Computed values

According to DFT-r2SCAN, a (0001)-oriented surface of alpha-Rh2O3 (9.2 Å thick film) has an EA of 4.45 eV.

According to optB88-vdW, NaRuO2 (R-3m) has a magnetization M of 0.25 μB/atom.

At the CHGNet 0.3.0 (machine-learned potential) level, TiV2MoO8 (P-1) shows a K0 of 168 GPa.

According to MACE-MPA-0 (machine-learned potential), Zr2HfTiO8 (Immm) has a mean atomic volume of 12.5 Å^3/atom.

According to PBE+D3(BJ), Hf3TiTe8 (P2/m) has a length of lattice vector a of 6.660 Å, a unit-cell edge length b of 3.836 Å, a length of lattice vector c of 12.95 Å, a D_calc of 8.051 g/cm3, a mean nearest-neighbour distance of 2.827 Å and a lattice parameter β (conventional cell) of 90.16 deg.

According to PW91, the (11-20) surface of K4ZnPAs (R3m) (8.5 Å film) has an EA of 2.01 eV.

At the DFT-PBEsol level, Zn2C (P42/mnm) shows a formation enthalpy of 0.63 eV/atom.

According to revPBE, mercury on the aluminum site (site 4 of 5) in WMoAl10 (P312) (1-in-30 replacement) has a DOS near EF (about ±0.4 eV) of 0.204 states/eV per atom.

According to DFT-r2SCAN, a neutral niobium vacancy in TaNbCN (R3m) (vs. pure elements, 28 atoms/cell) has a ΔEf of 1.84 eV.

At the DFT-PBEsol level, the (10-11) surface of Ni3Au2 (R-3m) (4.7 Å film) shows a magnetization M of 0.37 μB/atom.

Measurements on Mn2V2O7 (C2/m) find a volume of 12.85 Å³/atom (diffraction). At the MACE-MPA-0 (machine-learned potential) level, thortveitite-type Mn2V2O7 shows a mean atomic volume of 13.5 Å^3/atom.

According to PET-OMAD-S (machine-learned potential), a (11-20)-oriented surface of Ga4AlP5 (R3m) (5.8 Å thick film) has a γ_surf of 0.95 J/m2.

When bulk InGaO3 (β-Ga2O3 type, C2/m) is measured, the band gap is 3.3 eV (approximate). According to PBE0@PBE, a (0001)-oriented surface of InGaO3 (R-3) (9.4 Å thick film) has a theoretical band-gap energy of 4.21 eV.

At the DFT-PBE level, a neutral zinc vacancy (next to 4 S) in Cd3MgZn2S4Se2 (P3m1) (cell size N_atoms = 36) shows an average outward relaxation of the first-neighbor shell around the defect of 0.216 Å and a maximum change in position of a host atom of 0.354 Å.

According to DFT (LDA), a neutral indium vacancy (site 2 of 2) in InGaAlN3 (P3m1) (vs. pure elements, 36 atoms/cell) (remark: doubtful: it includes the strain energy of another functional's geometry) has a ΔEf of 6.13 eV.

At the MACE-MPA-0 (machine-learned potential) level, silicon on the gallium site in InGaAsSb (Pmm2) (1-in-8 replacement) shows a ΔE_sub of 1.03 eV.